Calculated properties

MgB (R-3m, rhombohedral); r²SCAN; superconducting temperature at other mu star (0.10) 2.3 K; superconducting temperature at other mu star (0.16) 0.29 K
SnS2 (R-3m); HSE06; electronic permittivity 5.42; refractive index 2.33; birefringence 0.689; reflectance below the gap 0.159; electronic polarisability 11.0 Å³ per formula unit; vs experiment: SnS2 (CdI2 type, P-3m1): size of the birefringence = 0.69 (single crystal, at 690 nm); SnS2 (P-3m1): electronic permittivity = 7.6 (in the basal plane), refractive index = 2.85 (in the basal plane)
Sr3BCNCl2 (Pnma, orthorhombic), at 300 K; r²SCAN; lattice thermal conductivity within one 100 nm grain (a) 0.76 W/(m K); lattice thermal conductivity within one 100 nm grain (b) 2.6 W/(m K); lattice thermal conductivity within one 100 nm grain (c) 1.0 W/(m K)
Ag2GeO3 (Cmc21, orthorhombic), free holes; r2SCAN with spin–orbit coupling (remark: The undoped crystal's own electrons and holes change the coefficient by 10 μV/K or more up to 10¹⁸ per cm³ at 300 K, up to 10²⁰ at 600 K and up to 10²⁰ at 900 K, and the second set's often at heavier doping and lower temperature too. Those values, of which some even have their sign reversed, hang on the gap, and on giving electrons and holes the same relaxation time. r2SCAN usually makes a gap too narrow. HSE06 gives these bands a gap of 1.18 eV); Seebeck coefficient at 900 K (doping 1e+18 per cm³) -148 μV/K; Seebeck coefficient at 900 K (doping 1e+19 per cm³) -139 μV/K; Seebeck coefficient at 900 K (doping 1e+20 per cm³) 47 μV/K; Seebeck coefficient at 900 K (doping 1e+21 per cm³) 218 μV/K
Cu3TaTeS3 (R3m, rhombohedral); r²SCAN; largest longitudinal e 0.17 C/m²; largest longitudinal d 3.3 pC/N; largest shear d 5.5 pC/N; size of hydrostatic d 2.2 pC/N; largest longitudinal g 53.5 mV m/N; largest thickness coupling k2 0.7 %
SrAg2S2 (P-3m1), electrons; HSE06 with spin–orbit coupling; Seebeck coefficient at 300 K (doping 1e+18 per cm³) -295 μV/K; Seebeck coefficient at 300 K (doping 1e+19 per cm³) -122 μV/K; Seebeck coefficient at 300 K (doping 1e+20 per cm³) -33 μV/K
ZnAl10O16 (R3m, rhombohedral), conduction-band electrons; HSE06 with spin–orbit coupling; Seebeck coefficient at 900 K (doping 1e+18 per cm³) -518 μV/K; Seebeck coefficient at 900 K (doping 1e+19 per cm³) -322 μV/K; Seebeck coefficient at 900 K (doping 1e+20 per cm³) -143 μV/K
mitrofanovite Pt3Te4 (R-3m); PBEsol with spin–orbit coupling; highest phonon energy 23 meV
Ba3Ca3As4P2 (P-62m); r2SCAN+rVV10 and r2SCAN; mean longitudinal polar phonon 26 meV
Mn2Hf3S8 (C2/m, monoclinic), at 300 K; r²SCAN; lattice thermal conductivity 3.5 W/(m K); isotopically pure lattice thermal conductivity 3.5 W/(m K); lattice thermal conductivity in 100 nm grains 2.0 W/(m K); lattice thermal diffusivity 2.0 mm²/s; isochoric heat capacity 1.76 MJ/(m³ K); heat capacity weighted anharmonic linewidth percent of frequency 2.9
AgInGa4Te8 (C2, monoclinic), at 300 K; r2SCAN+rVV10; frequency below which heat is carried (50%) 25 cm-1; frequency below which heat is carried (90%) 52 cm-1
BaGa2Se4 (Cccm, orthorhombic), free holes; HSE06 with spin–orbit coupling; Seebeck coefficient at 900 K (doping 1e+18 per cm³) 701 μV/K; Seebeck coefficient at 900 K (doping 1e+19 per cm³) 503 μV/K; Seebeck coefficient at 900 K (doping 1e+20 per cm³) 309 μV/K; Seebeck coefficient at 900 K (doping 1e+21 per cm³) 128 μV/K